Simulation summary

Within r2SCAN+U, sodium vanadium oxide (NaV4O8) (Pm, #6) is found to have a volume of 10.5 Å³ per atom.
Within r2SCAN+rVV10, the Zr-Ti-Mo-Cu compound Zr2Ti3MoCu2 (P4mm, #99) is found to have a volume of 16.8 Å³ per atom.
LiYTe2 (I-42d) was studied in HSEsol, where its calculated band gap equals 2.84 eV.
Within r2SCAN+rVV10, lithium manganese bromide (Li2MnBr6) (R-3, #148) is found to have a formation energy of -1.20 eV per atom.
Within DFT (r2SCAN), manganese ruthenium silicide (Mn2RuSi) (F-43m, #216) is found to have a density of 7.81 g/cm³, a cohesive energy of 4.72 eV/atom and a states at Fermi level of 0.56 per eV per atom.
Within r2SCAN+rVV10, magnesium indium gallium telluride (MgInGaTe4) (R3m, #160) is found to have a density of 5.27 g/cm³, an energy above competing phases of 26 meV/atom and a cohesive energy of 3.07 eV/atom.
radium yttrium indium oxide (Ra2YInO5) (Ima2, #46) was studied in hybrid DFT (HSE06), where its calculated least direct gap equals 3.14 eV.
Y4AsP2 (C2/c) was studied in DFT-PBE, where its formation energy equals -1.40 eV per atom.
sodium zinc chloride (Na2ZnCl4) (Fd-3m, #227) was studied in DFT (r2SCAN), where its bulk modulus equals 30 GPa.
barium aluminum silicide (Ba3Al2Si2) (Immm, #71) was studied in DFT (r2SCAN), where its density equals 3.91 g/cm³, its energy above competing phases equals -20 meV/atom, its cohesive energy equals 3.69 eV/atom and its states at Fermi level equals 0.39 per eV per atom.
Nowotny–Juza LiCdAs was studied in r2SCANh, where its calculated band gap equals 0.88 eV.
Experimentally, ZrNBr (Pmmn) has a volume of 21.37 Å³/atom (diffraction). FeOCl-type ZrNBr was studied in rev-vdW-DF2, where its volume equals 21.6 Å³ per atom.
Within r2SCAN+rVV10, Ge3O4F4 (P2_1, #4) is found to have a net magnetic moment of 0.00 μB per atom.
Measurements on CaFe2O4 (orthorhombic, Pnma) find a band gap of 1.9 eV. calcium iron oxide (CaFe2O4) (Cmmm, #65) was studied in r2SCAN+U, where its calculated least direct gap equals 2.26 eV.
Within DFT (r2SCAN), YCr2Si2C (P4/mmm) (no spin) is found to have a density of 5.36 g/cm³, a cohesive energy of 5.07 eV/atom and a states at Fermi level of 0.657 per eV per atom.
potassium rhodium oxide (K2RhO2) (Immm, #71) was studied in DFT (r2SCAN), where its volume equals 16.3 Å³ per atom.
cobalt boride (CoB) (Cmcm, #63) was studied in DFT (r2SCAN), where its net magnetic moment equals 0.00 μB per atom.
scandium nickel silicide (Sc4NiSi5) (Pmmn, #59) was studied in DFT-PBE, where its net magnetic moment equals 0.00 μB per atom.
Within r2SCAN+rVV10, rubidium sodium indium telluride (RbNaIn2Te4) (I422, #97) is found to have a net magnetic moment of 0.00 μB per atom.
Within r2SCAN+rVV10, potassium sodium aluminum sulfide (KNaAl2S4) (I-4, #82) is found to have a net magnetic moment of 0.00 μB per atom.
Within hybrid DFT (HSE06), vanadium molybdenum oxide (V3MoO8) (Cmmm, #65) is found to have a calculated band gap of 0.27 eV.
NaLiNi2F6 (Pc) was studied in hybrid DFT (HSE06), where its calculated band gap equals 6.26 eV.
NiGeAs2O6 (R3) was studied in hybrid DFT (HSE06), where its calculated band gap equals 4.33 eV.
Rh3Sn2 (P-6m2) was studied in DFT-PBE, where its formation energy equals -0.27 eV per atom.
WO2I2 (Pnma, #62) was studied in r2SCAN+rVV10, where its bulk modulus equals 45 GPa.
Within DFT (r2SCAN), Na2Ag2IrO4 (P42/m) is found to have a density of 7.08 g/cm³, an energy above competing phases of 159 meV/atom and a cohesive energy of 3.78 eV/atom.
tetragonal scheelite NaIO4 was studied in DFT-PBE, where its shear modulus equals 11.2 GPa and its Young's modulus equals 29 GPa.
potassium beryllium fluoride (KBe2F5) (P321, #150) was studied in r2SCAN+rVV10, where its volume equals 12.4 Å³ per atom.
sodium silver fluoride (NaAgF4) (I4/mcm, #140) was studied in QSGW with the vertex, where its band gap by QSGW with the vertex equals 6.11 eV and its least direct gap by QSGW with the vertex equals 6.23 eV.
calcium titanium oxide (CaTi2O5) (Pmmn, #59) was studied in DFT (r2SCAN), where its shear modulus equals 47 GPa and its Young's modulus equals 117 GPa.
the U-Fe-Al compound UFe4Al8 (I4/mmm, #139) was studied in DFT (r2SCAN), where its volume equals 14.7 Å³ per atom.
TlI (Fm-3m) was studied in r2SCAN+rVV10, where its net magnetic moment equals 0.00 μB per atom.